compound & space group & system & method & remark & calculated band gap E$_g$ [eV] & experiment \\
\hline
In$_5$GaAl$_4$P$_6$Sb$_4$ & #8 & - & HSE & - & 0.00 & - \\
CsScS$_2$ & #160 & (11-20) surface, 17.2 Å slab & HISS & - & 3.30 & - \\
NbMn$_4$P$_2$ & #136 & - & HSE & - & 0.00 & - \\
BaSrNi$_2$O$_6$ & #187 & - & r²SCAN & - & 1.67 & - \\
AuAsTe & #8 & - & mBEEF & - & 0.00 & - \\
Mn$_2$Rh$_3$Ge & #164 & (11-20) surface, 4.2 Å slab & PBEsol+DMFT & - & 0.00 & - \\
NbNi3 & - & (001) film, about 14 Å thick, with Sb for the outermost Nb & HSE & - & 0.00 & - \\
Hf$_4$C$_3$N & - & thin (110)-oriented layer, approx. thickness: 11 Å, orientation: {100} (parent cubic basis) & r²SCAN & - & 0.00 & - \\
Pt$_8$Ge & #139 & (100) surface, 8.3 Å slab & SCAN+rVV10 & - & 0.00 & - \\
CdHg$_4$SeTe$_4$ & #44 & - & mBEEF & - & 0.00 & - \\
Mo$_2$IrNiGe$_2$ & #115 & (001) surface, 12.6 Å slab & PBEsol+DMFT & - & 0.00 & - \\
Ir2CoGe4 & - & (110) film, about 10 Å thick (on the ordered crystal's own axes), with Si for the outermost Ge & HSEsol & - & 0.00 & - \\
K$_6$AsBi & #187 & (11-20) surface, 11.9 Å slab & HISS & - & 0.54 & - \\
Hf3S5Se & Cm & - & HSE06+D3 & - & 1.68 & Hf3S5Se (alloy, P-3m1): band gap = 1.73 eV (300 K, optical absorption edge) \\
Ti$_4$CoGe$_3$ & #140 & - & HSE & - & 0.00 & - \\
BaBF5 & Pmn21 & - & r²SCAN & - & 8.70 & - \\
Pb2Sn2S3Te & P-1 & - & r2SCAN+rVV10 & doubtful: the gap is so narrow that the bands may be crossed or inverted & 0.08 & - \\
Pt$_2$SSe$_2$Te & #4 & two-dimensional structure, 4L & HSE & - & 0.95 & - \\
padmaite (PdBiSe) & - & (001) surface, 6.4 Å slab & HSE & - & 0.69 & bulk PdBiSe (P213): band gap = 0 eV (a metal, no gap) \\
Nb$_5$Ru$_6$Pt & #71 & (001) surface, 6.3 Å slab & HSE & - & 0.00 & - \\
BaIrRhB2 & I-4m2 & (100) surface, 7.8 Å film & HSE & - & 0.00 & - \\
Fe3Co2Pt4Ni & Pmm2 & (110) surface, 8.6 Å film & HSE12s & - & 0.00 & - \\
TiNbAlN & #187 & (11-20) surface, 6.0 Å slab & r2SCAN+SOC & - & 0.00 & - \\
MnFe3Co2 & Cmmm & (010) surface, 11.9 Å film & HSEsol & - & 0.00 & - \\